Calculated properties

GGA-PBE run on hexagonal HfMoN2 (P-6m2, No. 187) (remark: doubtful: it includes the strain energy of another functional's geometry) finished: energy of formation = -0.86 eV/atom
SevenNet-0 (machine-learned potential) run on monoclinic Mg4SSe3 (Pm, No. 6) finished: volume = 26.0 Å³/atom
GGA-PBEsol run on anatase titanium(IV) oxide (I41/amd, No. 141), under biaxial strain of -3% in the (100) plane finished: lowest optical phonon at the zone centre (negative if imaginary) = 61.71 cm⁻¹
GGA-PBEsol run on tetragonal La2NiSiS6 (P4/mmm, No. 123), 5 GPa finished: volume = 17.7 Å³/atom
GGA-PBE run on trirutile lithium hexafluorotitanate, -0.5% [100] uniaxial strain finished: lattice constant c = 9.065 Å, density = 2.900 g/cm³, mean distance to the nearest neighbour = 1.925 Å, shortest distance from Li to its first shell of neighbours = 2.047 Å, longest distance from Li to its first shell of neighbours = 2.120 Å, mean transverse strain = 0.147 %; vs measured: unstrained Li2TiF6 (P42/mnm): a = 4.63, c = 8.935 Å (diffraction)
PBE+D3(BJ) run on tetragonal copper indium oxide (P4mm, No. 99) finished: density of states within about 0.2 eV of the Fermi level = 0.295 states/eV per atom, mean Fermi velocity = 5.752 10⁵ m/s
GGA-PBEsol run on tetragonal CdNi2O4 (I41/amd, No. 141) finished: energy of formation = -0.91 eV/atom
r²SCAN run on rock-salt SnP (Fm-3m) (remark: without LO-TO splitting) finished: top optical phonon = 121 cm-1
GGA-PBEsol run on Mo2Se3Te, free-standing 2D crystal (remark: doubtful) finished: electron affinity = 3.73 eV
HSE06@PBE run on RbSrLaTeO6 (F-43m), +0.8% biaxial strain in the (111) plane (remark: doubtful: the cells may differ in a second way, such as a distortion that only some of them made, so their differences needn't come from the stated change) finished: theoretical smallest direct gap = 4.855 eV
GGA-PBEsol run on Ta6NbC7 (Immm), +1% biaxial strain in the (001) plane, other dimensions held finished: density of states within about 0.4 eV of the Fermi level = 0.325 states/eV per atom, energy relative to the unstrained cell = 5.540 meV/atom, mean in-plane stress, positive in tension = 7.915 GPa
GGA-PBEsol run on L10 NiCu, under biaxial strain of -1.6% in the (001) plane (remark: doubtful) finished: density of states within about 0.2 eV of the Fermi level = 1.083 states/eV per atom
GGA-PBE run on tetragonal Hf3ZrO8 (P-4m2, No. 115), under biaxial strain of -1.5% in the (100) plane finished: theoretical smallest direct gap = 4.316 eV
GGA-PBE run on LiBS2 (R3m), at 2 GPa finished: mean electron mass = 0.46 m_e
GGA-PBEsol run on monoclinic Sc4HfGeSi2O14 (Cm, No. 8) finished: energy of formation = -3.16 eV/atom
r2SCAN+D3(BJ)-ATM+SOC run on AuAlI4 (R-3m) finished: density of states within about 0.2 eV of the Fermi level = 0.778 states/eV per atom
PET-OMat-S (machine-learned potential) run on hexagonal MgY2C2 (P-6m2, No. 187) finished: bulk modulus = 86 GPa
HSE06@PBE run on monoclinic YInGa2Al2P6 (Cm, No. 8), under biaxial strain of -2.4% in the (010) plane finished: theoretical band gap = 1.93 eV
r²SCAN run on tetragonal Sr2TiNbO6 (P4/mmm, No. 123) finished: energy of formation = -3.34 eV/atom
LDA run on Al2NAs (P-4m2) finished: volume = 15.2 Å³/atom
LDA run on olivine lithium iron(II) arsenate (Pnma, No. 62) finished: volume = 10.5 Å³/atom
GLLB-SC run on demicheleite-(Cl) (bismuth thiochloride) (Pnma, No. 62) finished: theoretical smallest direct gap = 3.172 eV; vs measured: band gap = 1.89 eV (SbSI type)
PET-MAD-S 1.6 (machine-learned potential) run on monoclinic Pt8Ge3Si5 (Pm, No. 6), +1% biaxial strain in (001), no Poisson relaxation finished: energy relative to the unstrained cell = 3.424 meV/atom, mean in-plane stress, positive in tension = 3.327 GPa
GGA-PBE run on tetragonal Hf2Au (I4/mmm, No. 139), +4.5% biaxial strain in (001), no Poisson relaxation finished: lowest optical phonon at the zone centre (negative if imaginary) = 50.13 cm⁻¹
HSE run on tetragonal Rb2SnClI5 (I4mm, No. 107), 2 GPa finished: theoretical band gap = 0.69 eV
revTPSS run on orthorhombic Ta2S5 (Cmmm, No. 65) finished: density of states within about 0.2 eV of the Fermi level = 0.543 states/eV per atom
PET-OMat-S (machine-learned potential) run on V2Se5 (I4/mmm) finished: volume = 35.4 Å³/atom
GGA-PBEsol run on polar orthorhombic zirconium oxide finished: theoretical band gap = 3.84 eV; vs measured: ZrO2 (phase not stated): band gap = 5.8 eV (indirect)
HSE06@PBE run on ellisite (Tl3AsS3) (R3m, No. 160) finished: theoretical band gap = 1.65 eV
GGA-PBEsol run on orthorhombic HfSn2SiO8 (Cmmm, No. 65), under biaxial strain of +3% in the (001) plane finished: lattice constant a = 6.725 Å, lattice constant b = 6.784 Å, lattice constant c = 6.076 Å, density = 6.853 g/cm³, mean distance to the nearest neighbour = 1.936 Å, shortest distance from Sn to its first shell of neighbours = 2.054 Å
GGA-PBE run on Ni2GaAl (P4/mmm) finished: lattice constant a = 4.093 Å, lattice constant c = 2.927 Å, density = 7.250 g/cm³, mean distance to the nearest neighbour = 2.516 Å, shortest distance from Ga to its first shell of neighbours = 2.516 Å, longest distance from Ga to its first shell of neighbours = 2.516 Å
GGA-PBEsol run on In2GaTe3, sheet finished: ionization energy = 5.39 eV